Simulation summary

- cubic RbPbBr3 in Pm-3m, on the lattice of CsPbBr3: r²SCAN average electron effective mass 0.23 m_0
- HfPtSe4 in C2/m, -1% biaxial strain in the (100) plane: rev-vdW-DF2 average DOS within approximately ±0.2 eV of the Fermi level 0.146 states/eV per atom, E(ε) − E(0) 1.716 meV per atom, direction-averaged in-plane stress σip (positive for tension) -1.105 GPa
- Y3SiF5 in P-62m: PET-MAD-S 1.6 (machine-learned potential) G_Hill 24.59 GPa, VRH-averaged elastic modulus E 65.09 GPa, C11 121.7 GPa, C12 59.60 GPa, C13 8.49 GPa, C33 157.1 GPa
- SnSi3O8 in Cmmm, -1.2% uniaxial strain along [100]: PBEsol minimum optical phonon frequency ω_min at the Γ point (imaginary modes negative) 172.5 1/cm, relative permittivity εr (electronic contribution, averaged over directions) 3.748, mean long-wavelength refractive index 1.936
- C5Hf2Ta3 in C2/m, #12, -3% [010] uniaxial strain: PBE (remark: doubtful) E(ε) − E(0) 23.36 meV per atom
- cubic double perovskite MgO6Sr2W: TPSS (remark: doubtful: it includes the strain energy of another functional's geometry) formation enthalpy -2.78 eV/atom
- I2Mn in C2/m, #12, +3.6% [010] uniaxial strain: PBEsol total magnetic moment per atom 0.00 μB/atom
- HfTi3Si2Ge2 in Pm, -0.75% biaxial strain in the (001) plane: r²SCAN average DOS within approximately ±0.2 eV of the Fermi level 0.286 states/eV per atom, E(ε) − E(0) 1.632 meV per atom, direction-averaged in-plane stress σip (positive for tension) -2.068 GPa
- HfS2Te2W in P-6m2, #187, +1% (0001) biaxial strain: rev-vdW-DF2 average volume per atom 23.7 Å3/atom
- AgGdOSe in I41md, #109: PBEsol calculated VBM–CBM gap 0.67 eV
- HfO6Pb2Zr in Pmm2, #25, +2% (001) biaxial strain: rSCAN average electron effective mass 0.33 m_0
- Mg3Cd2O5 in I4/mmm: PBEsol unit cell dimension a 3.170 angstrom, lattice parameter c 22.23 angstrom, volumetric mass density 5.616 g cm⁻³, average nearest-neighbor distance ⟨dNN⟩ 2.160 angstrom, shortest Mg–X distance (X in the first shell) 2.044 angstrom, first-shell Mg bond distance (max.) 2.268 angstrom
- Ge5Se7Sn2 in C2/m, #12: PBEsol unit cell dimension a 17.47 angstrom, cell length b 4.010 angstrom, lattice parameter c 9.896 angstrom, volumetric mass density 5.976 g cm⁻³, average nearest-neighbor distance ⟨dNN⟩ 2.751 angstrom, conventional-cell β 112.4 deg
- CTa in P63/mmc, #194, NiAs-type input structure: PBEsol bulk modulus K 316 GPa; vs experiment: CTa (Fm-3m): bulk modulus 330 GPa
- B2Ru in Pmmn, #59, +2.4% (001) biaxial strain: PBEsol average volume per atom 9.2 Å3/atom; vs experiment: unstrained B2Ru (Pmmn): volume 8.97 Å³/atom (diffraction)
- Li2CaSnO4 in P-3m1: SevenNet-l3i5 (machine-learned potential) (remark: doubtful: it includes the strain energy of another functional's geometry) formation enthalpy -1.89 eV/atom